Simulation summary

According to PET-MAD-S 1.6 (machine-learned potential), TiNiGe (P-62m) has a V/N of 13.7 Å³/atom.
According to MACE-MPA-0 (machine-learned potential), Zr3Co3Zn2Hg (Amm2) (ordered, space group Amm2, 50% unlike pairs) has a V/N of 16.3 Å³/atom.
At the r²SCAN+D3(BJ) level, ordered GaGeTe0.75S0.25 (Pm) shows a V/N of 26.5 Å³/atom.
According to r²SCAN-L, Zr3Ga3Al2 (Pmmm) (under biaxial strain of +1.5% in the (100) plane) has a V/N of 18.4 Å³/atom.
According to SG4, Ti3Fe2Pd (P4/mmm) (under biaxial strain of +2% in the (001) plane) has a V/N of 13.6 Å³/atom.
According to MS-B86bl, C15 TaV2 has a V/N of 14.9 Å³/atom. As measured, it has a volume of 15.29 Å³/atom (diffraction).
According to WC, L10 NbIr has a V/N of 15.6 Å³/atom. In experiments on it, the volume is 15.67 Å³/atom (diffraction).
At the r²SCAN level, Ti8FeCo3In4 (P1) (at 12 GPa) shows a V/N of 15.3 Å³/atom.
According to PET-MAD-S 1.6 (machine-learned potential), gallium (R-3m) has a V/N of 21.5 Å³/atom. As measured, Ga (Cmcm) has a volume of 18.68 Å³/atom (257 K, diffraction).
At the PET-MAD-S 1.6+D3(BJ) (machine-learned potential) level, SnO (Pmn21) shows a V/N of 19.3 Å³/atom. In experiments on SnO (P4/nmm), the volume is 18.13 Å³/atom (296 K, diffraction).
According to GGA-PBEsol, Cu5Co7 (P3m1) has a V/N of 10.7 Å³/atom.
At the rev-vdW-DF2 level, ZrW2SeS5 (Cm) shows a V/N of 19.5 Å³/atom.